WGeSi, film, in (110) orientation,, approximately 14 Å thick | PBEsol | calculated band gap E_g 0.00 eV
SnGeSe2 (Pmc21) | rVV10 | calculated band gap E_g 0.64 eV
γ-CuTi (P4/nmm), (100) facet, d_slab = 4.7 Å | PBE | calculated band gap E_g 0.00 eV
GeBi2Te4 (R-3m), two-dimensional (2D) nanosheet, 1 monolayer | HSE06 | calculated band gap E_g 1.40 eV [observed: bulk GeBi2Te4 (R-3m): band gap = 0.23 eV]
SnSi5 (P3m1), (11-20) facet, H-passivated thin film, t = 6.0 Å | HSE06@PBE | calculated band gap E_g 2.11 eV
Al2NP (R3m), (11-20) facet, d_slab = 8.7 Å | vdW-DF | calculated band gap E_g 0.94 eV
Ru3NbTa2 (P4/mmm), (110) facet, d_slab = 4.3 Å | PBE | calculated band gap E_g 0.00 eV
BiCuSeO (P4/nmm), (100) surface, 3.9 Å film | HSE06 | calculated band gap E_g 1.16 eV [observed: bulk BiCuSeO (tetragonal ZrCuSiAs type, P4/nmm): band gap = 0.8 eV (powder, 300 K, UV-Vis diffuse reflectance)]
TiHf2SiO8 (I-4m2) | GLLB-SC | calculated band gap E_g 6.50 eV
CdI2-type FeBr2 (P-3m1), sheet, 4 layers | rev-vdW-DF2 | calculated band gap E_g 0.00 eV
TiHfPb2O6 (I4mm) | PBE | calculated band gap E_g 2.28 eV
Sc2Se2Te (R-3m), two-dimensional (2D) nanosheet, 2-layer slab | HSE06 | calculated band gap E_g 1.83 eV
Pb6S5Se (P-3m1) | PBEsol | calculated band gap E_g 0.18 eV
rock-salt BaS, (110) facet, d_slab = 6.8 Å | PBEsol | calculated band gap E_g 1.13 eV [observed: bulk BaS (Fm-3m): band gap = 4.0 eV]
W2Ti (P-3m1), (11-20) facet, d_slab = 6.7 Å | PBEsol | calculated band gap E_g 0.00 eV
TaInBa2O6 (P4/mmm) | HSE06@PBE | calculated band gap E_g 2.44 eV
In2SiS (R3m) | r²SCAN+rVV10 | calculated band gap E_g 0.00 eV
InGaNAs (R3m), (11-20) surface, 5.4 Å film | LDA (remark: doubtful: the gap is so narrow that the bands may be crossed or inverted) | calculated band gap E_g 0.11 eV
WP (I41md), (110) facet, d_slab = 6.8 Å | PBEsol | calculated band gap E_g 0.00 eV [observed: bulk WP (Pnma): band gap = 0 eV (a metal, no gap)]
In2CS (P3m1), (11-20) facet, d_slab = 7.6 Å | HSE06+D4 | calculated band gap E_g 1.19 eV
NbAlO4 (Cmmm) | HSE06 | calculated band gap E_g 2.88 eV
InGaAl2N4 (Pm) | r2SCAN | calculated band gap E_g 2.03 eV
ordered Mg0.5Cd0.5Se (R3m) | PBEsol | calculated band gap E_g 1.22 eV
ordered Ga0.5Al0.5Sb (R3m) | HSE06@PBE | calculated band gap E_g 0.93 eV